At the PBEsol+D3(BJ) level, GaAl2P3 [P3m1] shows a cell volume per atom of 20.1 Å³/atom.
According to DFT-r2SCAN, TaTiMo2 [P2/m] has a cell volume per atom of 16.3 Å³/atom.
At the DFT-PBEsol level, Mg2Si [Fm-3m] shows a cell volume per atom of 21.0 Å³/atom. As measured, it has a volume of 21.34 Å³/atom (diffraction).
According to DFT-PBEsol, wurtzite ZnS [P63mc] (under uniaxial strain of -1% in the [0001] direction) has a cell volume per atom of 19.2 Å³/atom. Measurements on unstrained ZnS (P63mc) find a volume of 19.81 Å³/atom (diffraction).
According to DFT-PBEsol, TaC [P-62m] has a cell volume per atom of 11.9 Å³/atom. Measurements on TaC (Fm-3m) find a volume of 11.04 Å³/atom (diffraction).
According to MACE-MPA-0 (machine-learned potential), AlNbCO [P3m1] has a cell volume per atom of 12.6 Å³/atom.
At the DFT-PBEsol level, cubic ReO3 shows a cell volume per atom of 13.4 Å³/atom. As measured, it has a volume of 13.02 Å³/atom (diffraction).
At the DFT-PBE level, stishovite (SiO2) [P42/mnm] shows a cell volume per atom of 8.0 Å³/atom. In experiments on it, the volume is 7.75 Å³/atom (diffraction).
According to DFT-r2SCAN, HfZrTi2N4 [Cmmm] has a cell volume per atom of 10.8 Å³/atom.
According to DFT-PBEsol, zinc-blende Si0.5Ge0.5 has a cell volume per atom of 21.5 Å³/atom.
According to DFT (LDA), cubic antiperovskite MgCNi3 ((001)-plane biaxial strain: -2%) has a cell volume per atom of 10.2 Å³/atom.
At the DFT-PBEsol level, AlH3 [R-3c] shows a cell volume per atom of 8.0 Å³/atom. When AlH3 (Pnnm) is measured, the volume is 9.52 Å³/atom (293 K, diffraction).
At the PET-MAD-S 1.6+D3(BJ) (machine-learned potential) level, zircon (ZrSiO4) shows a cell volume per atom of 10.9 Å³/atom. Experimentally, it has a volume of 10.90 Å³/atom (diffraction).
At the optB86b-vdW level, TaNbMo2 [P2/m] shows a cell volume per atom of 16.6 Å³/atom.
According to DFT-r2SCAN, rock-salt YSe [Fm-3m] has a cell volume per atom of 23.9 Å³/atom. Experiment gives YSe (Fm-3m) a volume of 23.76 Å³/atom (diffraction).
At the DFT (LDA) level, RuO2 [P42/mnm] shows a cell volume per atom of 10.1 Å³/atom. Measurements on it find a volume of 10.45 Å³/atom (diffraction).
At the DFT (LDA) level, InGa2AlP4 [P-4m2] shows a cell volume per atom of 21.2 Å³/atom.
According to PET-OMAD-S (machine-learned potential), WC-type ZrTe has a cell volume per atom of 23.4 Å³/atom. As measured, it has a volume of 23.68 Å³/atom (diffraction).
At the MACE-MPA-0+D3(BJ) (machine-learned potential) level, ScInN2 [R3m] shows a cell volume per atom of 15.0 Å³/atom.
At the PET-OMAD-S (machine-learned potential) level, zinc-blende BP [F-43m] (-0.5% uniaxial strain along [111]) shows a cell volume per atom of 11.5 Å³/atom. Experimentally, unstrained BP (F-43m) has a volume of 11.68 Å³/atom (diffraction).
At the PET-OMAD-S (machine-learned potential) level, AlBP2 [P-4m2] (at 20 GPa) shows a cell volume per atom of 13.6 Å³/atom.
According to EAM (force field), face-centered cubic Ag ((001)-plane biaxial strain: -0.75%) has a cell volume per atom of 17.0 Å³/atom. Experimentally, unstrained Ag (Fm-3m) has a volume of 17.05 Å³/atom (293 K, diffraction).
According to DFT-PBE, rutile SnO2 [P42/mnm] has a cell volume per atom of 12.5 Å³/atom. As measured, it has a volume of 11.92 Å³/atom (diffraction).
According to DFT-r2SCAN, alpha-CsCl [Pm-3m] (at p = 1.5 GPa) has a cell volume per atom of 33.0 Å³/atom. When CsCl (Pm-3m) at ambient pressure is measured, the volume is 34.84 Å³/atom (diffraction).